{"compound": "LaNi2Ge2", "space_group": "I4/mmm, tetragonal", "method": "r2SCAN", "formation energy [eV per atom]": -0.70}
{"compound": "WMoSe3Te", "space_group": "P3m1, trigonal", "system": "W-site Bi (BiW), site fraction 1/4", "method": "rev-vdW-DF2", "lattice parameter along the a axis [Å]": 3.410, "unit cell dimension c [Å]": 13.49, "average bond length at the dopant site (6 nearest neighbors) [Å]": 2.921, "relative change in volume per atom [%]": 4.518}
{"compound": "MoN", "space_group": "P6_3/mmc, hexagonal", "system": "N-site O (ON), 25% O doping", "method": "LDA", "electronic DOS in a window of about ±0.4 eV centered on the Fermi energy [states/eV per atom]": 0.596}
{"compound": "GaAlP2", "space_group": "P-4m2", "system": "neutral Ga vacancy, 32-atom cell, from the pure elements", "method": "MACE-MPA-0 (machine-learned potential)", "formation energy E_f [eV]": 2.94}
{"compound": "CoNiSi4", "space_group": "P4/mmm", "system": "neutral Ni vacancy, under -2% of biaxial strain in the (001) plane, 24-atom cell", "method": "PBEsol", "average nearest-neighbor outward relaxation at the defect site [Å]": -0.062, "maximum host-atom displacement Δr_max [Å]": 0.063}
{"compound": "BN", "space_group": "P-6m2, hexagonal", "method": "MACE-MPA-0 (machine-learned potential)", "remark": "doubtful: it includes the strain energy of another functional's geometry", "formation energy [eV per atom]": -1.33, "experiment": "BN (phase not stated): formation enthalpy -254.4 kJ/mol (298 K)"}
{"compound": "NiAl7", "space_group": "Fmmm, orthorhombic", "method": "PBEsol", "lattice parameter along the a axis [Å]": 5.548, "lattice parameter b [Å]": 5.570, "unit cell dimension c [Å]": 15.48, "calculated density [g/cm^3]": 3.437, "mean nearest-neighbour (NN) spacing [Å]": 2.698, "average bond length from Ni to its 12 closest atoms [Å]": 2.708}
{"compound": "In4GaBP3As3", "space_group": "Cm, monoclinic", "method": "PET-MAD-S 1.6 (machine-learned potential)", "polycrystalline P-wave velocity [km s⁻¹]": 4.802, "transverse acoustic velocity vT in polycrystalline form [km s⁻¹]": 2.683, "θD from the mean sound velocity [K]": 311.8}
{"compound": "CrGaS2Br2", "space_group": "Pmm2, orthorhombic", "method": "PBEsol", "maximum local spin moment [μ_B]": 2.699}
{"compound": "Au3Cd2", "space_group": "C2/m, monoclinic", "system": "(001) facet, film thickness 4.7 Å", "method": "PBEsol", "remark": "doubtful: the k-mesh, or the interpolation on it, may be too coarse", "electronic DOS in a window of about ±0.2 eV centered on the Fermi energy [states/eV per atom]": 0.264}
{"compound": "TiSSe", "space_group": "P6_3mc, hexagonal", "system": "2D sheet, 1 monolayer", "method": "optB88-vdW", "cleavage energy [J/m^2]": 0.38}
{"compound": "orthorhombic NiGe", "space_group": "Pnma, orthorhombic", "system": "(010) facet, film thickness 6.9 Å", "method": "WC", "WF [eV]": 4.48}
{"compound": "Sr3Ca2O5", "space_group": "C2/m, monoclinic", "method": "SevenNet-0+D3(BJ) (machine-learned potential)", "remark": "without LO-TO splitting", "highest Γ-point phonon frequency [cm⁻¹]": 422}
{"compound": "TiCrO4", "space_group": "Pmn2_1, orthorhombic", "system": "(100) facet, film thickness 4.4 Å", "method": "PBEsol", "mean nearest-neighbour (NN) spacing [Å]": 1.744, "geometric slab thickness excluding atomic radii [Å]": 5.330, "minimum interatomic distance [Å]": 1.569}
{"compound": "WGeSi", "space_group": "Cm, monoclinic", "system": "(010) facet, film thickness 9.2 Å", "method": "MACE-MPA-0 (machine-learned potential)", "surface formation energy [J/m^2]": 1.54}
{"compound": "A15 V3Ge", "system": "Ge-site Ga (Ga(Ge)), site fraction 1/8", "method": "r2SCAN", "electronic DOS in a window of about ±0.4 eV centered on the Fermi energy [states/eV per atom]": 1.222}
{"compound": "Ta6C2N", "space_group": "P312, trigonal", "method": "PBE", "lattice parameter along the a axis [Å]": 5.379, "unit cell dimension c [Å]": 4.944}
{"compound": "SiSn", "space_group": "Cm, monoclinic", "system": "(010) facet, slab thickness 8.4 Å, H-passivated", "method": "AM05", "remark": "doubtful: it includes the strain energy of another functional's geometry", "surface energy referenced to the bulk and molecular H2 [J/m^2]": 0.141}
{"compound": "In2AsSb", "space_group": "Cm, monoclinic", "system": "(010) facet, film thickness 11.4 Å", "method": "PBEsol", "WF [eV]": 4.36}
{"compound": "WMo", "space_group": "Cmmm, orthorhombic", "system": "(010) facet, film thickness 8.9 Å", "method": "PBE", "electronic DOS in a window of about ±0.2 eV centered on the Fermi energy [states/eV per atom]": 0.778}
{"compound": "wurtzite InN", "space_group": "P6_3mc, hexagonal", "system": "(10-10) facet, film thickness 9.3 Å", "method": "rev-vdW-DF2", "calculated band gap [eV]": 0.31, "experiment": "bulk InN (wurtzite, P63mc): band gap 0.7 eV (298 K, approximate)"}
{"compound": "Fe2SeTe", "space_group": "Pmmn, orthorhombic", "system": "(100) facet, film thickness 7.8 Å", "method": "PBEsol", "mean nearest-neighbour (NN) spacing [Å]": 2.382, "geometric slab thickness excluding atomic radii [Å]": 8.070, "minimum interatomic distance [Å]": 2.308}
{"compound": "Ge2Bi3SbTe8", "space_group": "Pm", "system": "sheet, 2 layers", "method": "r²SCAN+rVV10", "remark": "doubtful", "valence band maximum below the vacuum level [eV]": 4.94}
{"compound": "HfOs2", "space_group": "P6_3/mmc, hexagonal", "system": "(10-10) facet, film thickness 13.5 Å", "method": "PBE", "WF [eV]": 4.11}
{"compound": "B2 IrAl", "system": "(110) facet, film thickness 8.5 Å", "method": "PBE", "WF [eV]": 5.06}
{"compound": "BaMn2Sb2", "space_group": "I4/mmm, tetragonal", "method": "r2SCAN", "remark": "not the ground state", "electronic DOS in a window of about ±0.4 eV centered on the Fermi energy [states/eV per atom]": 0.640, "spin polarization near the Fermi level [%]": -35.80, "maximum local spin moment [μ_B]": 3.884, "experiment": "ordered moment 3.83 μB (tetragonal ThCr2Si2-type, single crystal, for Mn, 6 K, single-crystal neutron diffraction)"}
{"compound": "Mg2ZnCd3SSe5", "space_group": "P3m1", "method": "PBE+D3(BJ)", "remark": "doubtful: it includes the strain energy of another functional's geometry", "formation energy [eV per atom]": -0.77}
{"compound": "ZnTeO4", "space_group": "Pnma, orthorhombic", "system": "(100) facet, film thickness 14.6 Å", "method": "PBE", "calculated band gap [eV]": 0.00}
{"compound": "LuF3", "space_group": "P-3m1", "system": "(10-10) surface, 9.9 Å film", "method": "HSE06@PBE", "calculated Eg (direct) [eV]": 9.543}
{"compound": "TaMoCN", "space_group": "P-6m2, hexagonal", "system": "neutral Mo-on-Ta antisite defect (MoTa) (next to 6 N), supercell of 32 atoms", "method": "PBEsol", "electronic DOS in a window of about ±0.4 eV centered on the Fermi energy [states/eV per atom]": 0.408}
{"compound": "hexagonal close-packed Ag", "system": "(11-20) facet, film thickness 5.7 Å", "method": "SCC-DFTB (tight binding)", "surface formation energy [J/m^2]": 1.17, "experiment": "Ag (Fm-3m): mean surface energy 1.12 J/m² (solid at melting point)"}
{"compound": "HfPtS4", "space_group": "P2/m, monoclinic", "system": "2D sheet, 2 layers thick", "method": "PBE+D3(BJ)", "electron affinity (EA) [eV]": 5.10}